First-principles data

According to DFT (r2SCAN), orthorhombic Re$_{2}$O$_{5}$ (rhenium oxide) in Cmmm has a ΔH$_{f}$ of -1.6 eV atom⁻¹.
Experimentally, TiS2 (P-3m1) has a formation enthalpy of -426.9 kJ/mol (powder, combustion calorimetry). According to vdW-DF3-opt2, 1T-TiS$_{2}$ has a ΔH$_{f}$ of -1.4 eV atom⁻¹.
According to r²SCAN+rVV10, monoclinic PbSb$_{2}$O$_{4}$ in C2/m has a ΔH$_{f}$ of -1.4 eV atom⁻¹.
According to DFT (r2SCAN), Ni2PdZn2 in I4/mmm has a ΔH$_{f}$ of -0.3 eV atom⁻¹.
According to DFT (r2SCAN), orthorhombic Ba$_{2}$MoO$_{5}$ (barium molybdenum oxide) in Pna2$_{1}$ has a ΔH$_{f}$ of -2.8 eV atom⁻¹.
At the r²SCAN+rVV10 level, CsInSiF6 in F-43m shows a ΔH$_{f}$ of -3.1 eV atom⁻¹.
According to r²SCAN+rVV10, hexagonal KSnP (potassium tin phosphide) in P6$_{3}$mc has a ΔH$_{f}$ of -0.5 eV atom⁻¹.
According to DFT (r2SCAN), hexagonal LiYPd$_{2}$As$_{2}$ (lithium yttrium palladium arsenide) in P6$_{3}$/mmc has a ΔH$_{f}$ of -1.0 eV atom⁻¹.
As measured, InSb (F-43m) has a formation enthalpy of -30.5 kJ/mol. According to r²SCAN+rVV10, rock-salt InSb has a ΔH$_{f}$ of -0.1 eV atom⁻¹.
At the DFT-PBEsol level, cubic intermetallic HfRh$_{2}$Cd in Fm-3m shows a ΔH$_{f}$ of -0.7 eV atom⁻¹.
At the DFT (r2SCAN) level, tetragonal MnCu$_{2}$P$_{2}$ (manganese copper phosphide) in P-4m2 shows a ΔH$_{f}$ of -0.2 eV atom⁻¹.
At the r²SCAN+rVV10 level, orthorhombic ScZrTe$_{4}$Br in Pmm2 shows a ΔH$_{f}$ of -1.1 eV atom⁻¹.